Hf₂InC MAX phase [P6₃/mmc] / LDA / longitudinal elastic wave velocity 4.90 km/s / shear-wave speed 2.94 km/s / ΘD 378 K [expt.: Debye temperature = 330 K (211 MAX phase, calorimetric)]
rhombohedral Bi₂Te₃ / r2SCAN+D4 / longitudinal elastic wave velocity 2.55 km/s / shear-wave speed 1.50 km/s / ΘD 145 K [expt.: longitudinal speed of sound = 2.8 km/s (polycrystal, 300 K, resonant ultrasound), transverse speed of sound = 1.55 km/s (polycrystal, 300 K, resonant ultrasound), Debye temperature = 155 K (calorimetric, low-temperature limit)]
AlB2-type MgB₂ [P6/mmm] / PBE / longitudinal elastic wave velocity 10.8 km/s / shear-wave speed 6.69 km/s / ΘD 1005 K [expt.: Debye temperature = 1050 K (calorimetric, specific heat)]
marcasite-type RuSb₂ [Pnnm] / AM05 / longitudinal elastic wave velocity 5.18 km/s / shear-wave speed 3.05 km/s / ΘD 361 K [expt.: Debye temperature = 359 K (single crystal, calorimetric, specific heat)]
CsCl-type TlBr / SCAN / longitudinal elastic wave velocity 2.32 km/s / shear-wave speed 1.19 km/s / ΘD 125 K [expt.: longitudinal speed of sound = 2.13 km/s (298 K), transverse speed of sound = 1.096 km/s (CsCl type, single crystal, 298 K, Hill average of single-crystal constants, ultrasonic pulse), Debye temperature = 114 K (from elastic constants)]
scheelite-type SrMoO4 [I41/a] / PBEsol / longitudinal elastic wave velocity 4.94 km/s / shear-wave speed 2.65 km/s / ΘD 361 K [expt.: longitudinal speed of sound = 5.079 km/s (Hill average from single-crystal elastic constants, ultrasonic pulse), transverse speed of sound = 2.83 km/s (298 K, Hill average from single-crystal elastic constants, ultrasonic pulse), Debye temperature = 252 K (scheelite, from elastic constants)]
C1 Cs1 N1 S1 [Pnma] / LDA / longitudinal elastic wave velocity 2.83 km/s / shear-wave speed 1.31 km/s / ΘD 146 K [expt.: Debye temperature = 132 K (from elastic constants, from room-temperature ultrasonic elastic constants)]
Laves phase RbBi₂ / AM05 / longitudinal elastic wave velocity 2.44 km/s / shear-wave speed 1.17 km/s / ΘD 118 K [expt.: Debye temperature = 127 K (single crystal, calorimetric, low-temperature specific heat)]
1T-HfTe2 [P-3m1] / r2SCAN+D4 / longitudinal elastic wave velocity 2.55 km/s / shear-wave speed 1.57 km/s / ΘD 154 K
chalcopyrite AgGaS₂ [I4̄2d] / LAK / longitudinal elastic wave velocity 4.63 km/s / shear-wave speed 2.28 km/s / ΘD 268 K [expt.: Debye temperature = 255 K (single crystal)]
LiNbO3-type LiTaO₃ / BLYP / longitudinal elastic wave velocity 5.58 km/s / shear-wave speed 3.33 km/s / ΘD 492 K [expt.: longitudinal speed of sound = 6.19 km/s (acoustic velocity for backward Brillouin scattering), transverse speed of sound = 3.6 km/s, Debye temperature = 452 K (diffraction, tantalum-rich crystal, X-ray Debye-Waller factor)]
hcp Zn [P63/mmc] / r²SCAN / longitudinal elastic wave velocity 4.29 km/s / shear-wave speed 2.42 km/s / ΘD 321 K [expt.: longitudinal speed of sound = 4.21 km/s (298 K), transverse speed of sound = 2.41 km/s (293 K, isotropic solid), Debye temperature = 327 K (low-temperature value)]